Bi3SbTe6 (Pm, no. 6), sheet, 1 layer
functional: PBE+D3(BJ)
theoretical electronic band gap: 0.9 eV

SnInNb6 (Pm-3, no. 200)
functional: PBE
lattice parameter along the a axis: 5.319 Å

HfS3 (P21/m)
functional: HSE06@PBE
theoretical direct gap Eg,dir: 2.044 eV
measured: HfS3 (monoclinic ZrSe3-type, P21/m): smallest direct gap = 2.3 eV (nanostructure, UV-vis-NIR absorption)

BN (P-6m2, no. 187), sheet, 2 layers
functional: LDA
remark: doubtful
valence band maximum below the vacuum level: 6.2 eV

Cu (Fm-3m), (110) surface, 7.6 Å film
functional: PBE
remark: doubtful
density of states N(E) averaged over approximately EF ± 0.2 eV: 0.382 states/eV per atom

epsilon-Ti2N (P42/mnm), (100) surface, 9.8 Å film
functional: PBE
density of states N(E) averaged over approximately EF ± 0.2 eV: 1.027 states/eV per atom

HCdOCl (P63mc, no. 186), P_O, 1 in 8
functional: LDA
theoretical widest gap in the density of states around EF: 1.293 eV
theoretical gap between the highest occupied and lowest unoccupied levels: 0.000 eV

CuNi, (100) film, about 8 Å thick ({111} on the underlying cubic axes), with Ag for the outermost Cu
functional: PBEsol
remark: doubtful
magnetic moment per atom: 0.1 Bohr magnetons per atom

Sn3N4 (P31c, no. 159), neutral V_N (site 2 of 4), 28-atom cell, N-rich
functional: PBEsol
formation energy E_f: 1.2 eV

quartz-type GeO2(0001) surface, 11.4 Å film
functional: PBEsol
CBM depth below vacuum: 5.0 eV

HfGeSi4N8 (Pm, no. 6)
functional: PET-OMAD-S (machine-learned potential)
Hill shear modulus: 51.03 GPa
VRH Young's modulus: 141.0 GPa
Γ-point frequency of the computational cell's topmost phonon branch: 1068 1/cm
Voigt-Reuss-Hill Poisson ratio ν_VRH: 0.381
isotropic aggregate VP: 7.449 km s⁻¹
polycrystalline shear wave velocity: 3.266 km s⁻¹

YPb2TaO6 (Amm2)
functional: PBE
CBM effective mass: 0.45 m0

B3NP2(1 0 0) surface (Imm2, no. 44), 4.5 Å film
functional: SCAN
E_vac − EF: 5.8 eV

Bi2Sb2Se3Te3 (Cm, no. 8), neutral H_i, 30-atom cell
functional: PBE+D3(BJ)
largest displacement of a host atom: 0.225 Å

WNbSe2Te2 (P3m1), Ta substituting for Nb, 1 in 4
functional: PBE+rVV10L
remark: doubtful: it includes the strain energy of another functional's geometry
substitution energy E_sub: 0.2 eV

Ga2In2SbP3 (Cmm2, no. 35)
functional: PBE
theoretical electronic band gap: 0.0 eV

TiHf2S6 (C2/m, no. 12)
functional: PBE+D3(BJ)
remark: doubtful
CBM effective mass: 0.62 m0

Al2Fe4NbTa (R-3m, no. 166)
functional: PBE
frequency of the lowest Γ-point optical mode (negative values denote imaginary frequencies): 139.3 1/cm

TaCu3Se2S2 (Cmm2, no. 35)
functional: PET-OMat-S (machine-learned potential)
average volume per atom: 22 Å3/atom

GaHf2Sb3 (P-4m2, no. 115), Zn_Ga, 1 in 4
functional: PBE
remark: doubtful: it includes the strain energy of another functional's geometry
substitution energy E_sub: 0.3 eV

Ir2LaAs2 (Cmme, no. 67), Sb_As (5-fold site), 1 in 12
functional: PBE
lattice parameter along the a axis: 6.101 Å
unit cell dimension b: 6.378 Å
cell parameter along the c axis: 9.955 Å
doped-site bond distance d_avg, averaged over the 5 nearest neighbours: 2.711 Å
ΔV_atom/V_atom: 1.993 %

ordered AlAs0.25Sb0.75 (Cm, no. 8), neutral Sb_As, 32-atom cell, from the pure elements
functional: PBEsol
formation energy E_f: 0.5 eV

wurtzite SiC(10-10) surface, 5.3 Å film, hydrogen-capped
functional: RPBE
CBM depth below vacuum: 1.5 eV

ordered Hf0.25Ti0.75N (P4/mmm, no. 123), C_N (next to 6 Ti), 25% C
functional: PBEsol
density of states N(E) averaged over approximately EF ± 0.4 eV: 0.342 states/eV per atom

In4AsPO10 (P1, no. 1), neutral V_In (site 4 of 4), 32-atom cell
functional: PBE
net spin magnetisation per cell: 0.926 Bohr magnetons
maximum atom-resolved spin moment: 0.085 Bohr magnetons

SnTi3S8, Nb_Ti in a sheet, 1 in 9
functional: r2SCAN
E_vac − EF: 5.8 eV

ordered Cs0.25K0.75Br (Im-3m, no. 229)
functional: PBEsol
theoretical widest gap in the density of states around EF: 3.686 eV
theoretical gap between the highest occupied and lowest unoccupied levels: 3.686 eV

GeSiO4 (P21/c)
functional: PBEsol
average volume per atom: 9 Å3/atom

SnBeAs2 (R3m, no. 160)
functional: PET-MAD-S 1.6 (machine-learned potential)
elastic constant C44: 34.62 GPa

HgZnS2 (P3m1)
functional: PBEsol
remark: without LO-TO splitting
highest Γ-point phonon frequency: 326 1/cm

SrSi2 (R-3m, no. 166), neutral V_Si, 36-atom cell, Si-rich
functional: r2SCAN
remark: doubtful: it includes the strain energy of another functional's geometry
formation energy E_f: 2.7 eV

B20 NiSi, neutral Si_Ni, 32-atom cell, Si-rich
functional: PET-MAD-S 1.6 (machine-learned potential)
formation energy E_f: 2.7 eV